Calculated properties

Q: What does DFT-PBEsol give for a V_Co^× center in cubic Sc-Zr-Co compound ScZrCo4 (space group F-43m, no. 216) (supercell of 24 atoms)?
A: The average DOS within approximately ±0.4 eV of the Fermi level is 1.232 states/eV per atom.

Task: estimate the DFT-PBEsol result for the (11-20) surface of MnFeNi (space group P3m1) (3.6 Å film) (remark: doubtful).
Answer: mean nearest-neighbour (NN) spacing 2.230 Å, separation of the film's two opposite outermost atomic planes 2.309 Å and minimum nearest-neighbour distance 2.110 Å

Task: estimate the AM05 result for a neutral N vacancy in Nb2CN (space group Pmm2) (32-atom cell, from the pure elements) (remark: doubtful: it includes the strain energy of another functional's geometry).
Answer: E_form 3.92 eV

Q: What does PET-OMAD-S+D3(BJ) (machine-learned potential) give for a nanosheet of monoclinic ordered W0.5Mo0.5S2 (space group Cm, no. 8) (2 monolayers)?
A: The cleavage energy Ecl is 0.94 J/m2.

Q: What does vdW-DF-C09 give for the (11-20) surface of ZnSiAsBi (space group R3m) (8.3 Å film)?
A: The electron affinity χ is 4.36 eV.

Q: What does DFT-PBE give for monoclinic ordered Zr0.5Ti0.5O2(001) (space group P21, no. 4) (slab thickness = 15.4 Å)?
A: The E_surf is 2.09 J/m2.

Q: What does DFT (LDA) give for a nanosheet of 3R-molybdenum(IV) selenide (1-layer)?
A: The CBM effective mass is 0.52 m0.

Task: estimate the DFT (r2SCAN) result for hcp hafnium metal(10-10) (space group P63/mmc, no. 194) (slab thickness = 13.7 Å) (remark: doubtful: it includes the strain energy of another functional's geometry).
Answer: E_surf 2.10 J/m2

Task: estimate the r²SCAN+rVV10 result for a F_i^× center in orthorhombic WMo3Se4Te4 (space group Imm2, no. 44) (supercell of 24 atoms) (remark: doubtful: the moment doesn't fit the electron count, so bands are partly filled on this k-mesh).
Answer: net spin magnetization integrated over the cell 0.556 Bohr magnetons and maximum site-projected spin moment 0.352 Bohr magnetons

Task: estimate the DFT (r2SCAN) result for an In_Zn center (site 1 of 5) in monoclinic magnesium zinc oxide (MgZn5O6) (space group Cm, no. 8) (on 1 of 15 sublattice sites).
Answer: cell parameter a 11.93 Å, unit-cell edge length b 3.269 Å, cell parameter along the c axis 7.693 Å, average of the 4 shortest interatomic distances from the doping site 2.086 Å and per-atom volume change ΔV/V0 2.453 %

Q: What does DFT-PBE give for a Sb_Ge center (site 2 of 2) in monoclinic ordered Ge0.3Si0.7 (space group Cm, no. 8) (on 1 of 9 sublattice sites)?
A: The energy of substitution is 1.07 eV.

Q: What does DFT (LDA) give for trigonal gallium aluminum arsenide (GaAl2As3) (space group P3m1, no. 156)?
A: The calculated largest spacing between adjacent energy levels near the Fermi level is 1.115 eV and the calculated HOMO-LUMO energy gap ΔEHL is 1.115 eV.

Task: estimate the DFT (r2SCAN) result for hexagonal lanthanum titanium vanadium oxide (La6TiVO12) (space group P-62m, no. 189).
Answer: formation energy per atom -3.36 eV atom⁻¹

Task: estimate the PET-OMat-S (machine-learned potential) result for trigonal titanium tantalum carbide (TiTaC) (space group P3m1, no. 156).
Answer: volume 13.5 A^3/atom

Q: What does PBE+D3(BJ) give for a nanosheet of trigonal MoSeTe (space group P-3m1, no. 164) (4 monolayers)?
A: The IP is 4.82 eV.

Task: estimate the PET-MAD-S 1.6 (machine-learned potential) result for the (010) surface of RhWO2S2 (space group Cmmm) (12.0 Å film).
Answer: E_surf 1.11 J/m2

Q: What does r²SCAN+D3(BJ) give for cotunnite-type calcium dihydride(010) (space group Pnma, no. 62) (slab thickness = 7.1 Å)?
A: The electron affinity χ is 0.97 eV.

Task: estimate the DFT-PBEsol result for MnFe6 (space group C2/m) (remark: doubtful).
Answer: volume 10.1 A^3/atom

Q: What does PET-OMat-S (machine-learned potential) give for monoclinic ordered Sc0.5In0.5N (space group C2/m, no. 12) (remark: without LO-TO splitting)?
A: The highest Γ-point phonon frequency is 565 cm-1.

Q: What does HSEsol give for a (100)-cut slab of Al3N2As (thickness ≈ 10 Å, indices referred to the ordered cell, Sb substituted for the outermost As)?
A: The electron affinity χ is 3.65 eV.

Q: What does PET-OMat-S (machine-learned potential) give for TaWMo3P5 (space group P3m1)?
A: The C44 is 178.9 GPa and the Poisson's ratio (Voigt–Reuss–Hill average) is 0.231.

Q: What does DFT (r2SCAN) give for tetragonal lanthanum nickel phosphide (LaNi2P2) (space group I4/mmm, no. 139)?
A: The volume is 15.4 A^3/atom.
As measured, it has a volume of 15.47 Å³/atom (diffraction).

Q: What does DFT-PBEsol give for Sn substituting for Ga in Al2Ga2SiO8 (space group C2/m) (1 in 4) (remark: doubtful: it includes the strain energy of another functional's geometry)?
A: The energy of substitution is 3.41 eV.

Q: What does DFT-PBEsol give for monoclinic ordered GaAs0.2Sb0.8(010) (space group Cm, no. 8) (slab thickness = 6.4 Å)?
A: The E_surf is 0.59 J/m2.